At the r2SCAN+rVV10 level, LaPO4 (space group P21/c) shows an enthalpy of formation of -3.35 eV/atom. In experiments on it, the formation enthalpy is -1994 kJ/mol, or -3.445 eV/atom (powder, 298 K, oxide melt solution calorimetry).
At the rev-vdW-DF2 level, ZnBr₂ (space group I4₁/acd) shows a mean atomic volume of 29.0 Å³ per atom. When it is measured, the volume is 29.42 Å³/atom (diffraction).
At the r2SCAN level, TbIG (Tb₃Fe₅O₁₂) (remark: 4f moments left out) shows a total magnetic moment per atom of 0.25 μ_B/atom. Experimentally, Tb3Fe5O12 (Ia-3d) has a saturation moment per atom of 0.91 μB (garnet, 0 K).
According to B3LYP, NbI5 (space group P-1) (remark: it relaxed far from the starting structure) has an enthalpy of formation of -0.57 eV/atom. In the lab, NbI5 (phase not stated) shows a formation enthalpy of -268.6 kJ/mol (298 K).